First-principles data

NiFe (R-3m)
functional: rVV10
density of states within about 0.2 eV of the Fermi level: 0.966 states/eV per atom
mean Fermi velocity: 3.369 10⁵ m/s
spin polarisation near the Fermi level: -38.07 %
largest spin moment on one atom: 2.372 μB
experiment: NiFe (alloy, Fm-3m): ordered moment 2.6 μB (for Fe, neutron diffuse scattering)

marshite (copper iodide)
functional: PBE+U
calculated band gap: 2.12 eV
experiment: band gap 3.0 eV (approximate)